Simulation summary

With DFT-LDA, we obtain for monoclinic KYbSiS<sub>4</sub> [P2<sub>1</sub>, no. 4] an a-axis length of 6.325 Å, a lattice parameter b of 6.122 Å, a unit-cell edge length c of 8.436 Å and a lattice angle β of 107.92 degrees. When KYbSiS4 (P21) is measured, a = 6.316, b = 6.557, c = 8.571 Å (single crystal, 298 K, single-crystal X-ray diffraction, on the paper's own axes).
With optB86b-vdW, we obtain for monoclinic RbBiGeS<sub>4</sub> [P2<sub>1</sub>/c, no. 14] an a-axis length of 6.579 Å, a lattice parameter b of 6.777 Å, a unit-cell edge length c of 17.813 Å and a lattice angle β of 108.44 degrees.
With hybrid DFT (HSE06), we obtain for Ruddlesden-Popper Sr2TiO4 [I4/mmm] an a-axis length of 3.881 Å and a unit-cell edge length c of 12.549 Å. In experiments on it, a = 3.88, c = 12.6 Å (K2NiF4 type, X-ray diffraction).
Calculations on chalcopyrite AgInSe2 [I-42d] with r²SCAN+D3 yield an a-axis length of 6.125 Å and a unit-cell edge length c of 11.776 Å. In the lab, it shows a = 6.101, c = 11.691 Å (chalcopyrite, 301 K, X-ray powder diffraction).
With PBE+D3, we obtain for monoclinic K<sub>2</sub>CuIn<sub>3</sub>Se<sub>6</sub> [C2/c, no. 15] an a-axis length of 11.459 Å, a lattice parameter b of 11.466 Å, a unit-cell edge length c of 21.348 Å and a lattice angle β of 97.94 degrees.
Calculations on beta-AgI [P63mc] with MS2 yield an a-axis length of 4.608 Å and a unit-cell edge length c of 7.517 Å. Measurements on AgI (P63mc) find a = 4.592, c = 7.51 Å (wurtzite).
With DFT (r2SCAN), we obtain for orthorhombic PbVO<sub>3</sub>Cl [Pnma, no. 62] an a-axis length of 10.188 Å and a unit-cell edge length c of 7.184 Å. Measurements on it find a = 10.022, b = 5.288, c = 7.171 Å (single crystal, 153 K, single-crystal X-ray diffraction, on the paper's own axes).
With B3LYP, we obtain for tetragonal Cd<sub>3</sub>As<sub>2</sub> [I4<sub>1</sub>/acd, no. 142] an a-axis length of 13.154 Å and a unit-cell edge length c of 25.889 Å. Experiment gives it a = 12.67, c = 25.48 Å (α, body-centered tetragonal, single crystal, X-ray Weissenberg photographs).
Calculations on L21 Pd<sub>2</sub>TiIn with DFT (PBE) yield an a-axis length of 6.455 Å. In experiments on it, a = 6.365 Å.
Calculations on zinc-blende AlP with DFT (r2SCAN) yield an a-axis length of 5.475 Å. Measurements on it find a = 5.451 Å (cubic).
Calculations on monoclinic Na<sub>2</sub>In<sub>2</sub>GeSe<sub>6</sub> [Cc, no. 9] with DFT (r2SCAN) yield an a-axis length of 12.735 Å, a lattice parameter b of 8.271 Å, a unit-cell edge length c of 12.939 Å and a lattice angle β of 108.56 degrees.
With revTPSS, we obtain for monoclinic Tl<sub>2</sub>Hg<sub>3</sub>Se<sub>4</sub> [C2/c, no. 15] an a-axis length of 12.051 Å, a lattice parameter b of 6.978 Å, a unit-cell edge length c of 13.243 Å and a lattice angle β of 116.48 degrees.
With revPBE, we obtain for rhombohedral NaYbS<sub>2</sub> [R-3m, no. 166] an a-axis length of 4.006 Å and a unit-cell edge length c of 20.205 Å. Measurements on it find a = 3.895, c = 19.831 Å (rhombohedral alpha-NaFeO2 delafossite, hexagonal setting, X-ray diffraction).
Calculations on triclinic CuWO<sub>4</sub> [P-1, no. 2] with BLYP yield an a-axis length of 5.062 Å, a lattice parameter b of 4.980 Å, a unit-cell edge length c of 6.385 Å, a unit cell angle ∠(b, c) of 85.14 degrees, a lattice angle β of 75.23 degrees and a lattice angle γ of 83.32 degrees. Experimentally, it has a = 4.709, b = 5.845, c = 4.884 Å (triclinic cuproscheelite, powder x-ray diffraction, on the paper's own axes).
Calculations on orthorhombic ZnSeO<sub>3</sub> [Pbca, no. 61] with DFT (r2SCAN) yield an a-axis length of 6.222 Å, a lattice parameter b of 11.983 Å and a unit-cell edge length c of 7.246 Å. When it is measured, a = 6.225, b = 11.976, c = 7.188 Å (diffraction, on the paper's own axes).
With BEEF-vdW, we obtain for NdGaO3 [Pnma] an a-axis length of 5.637 Å, a lattice parameter b of 7.831 Å and a unit-cell edge length c of 5.490 Å. In the lab, it shows a = 5.498 Å (295 K, X-ray Bond method, on the paper's own axes).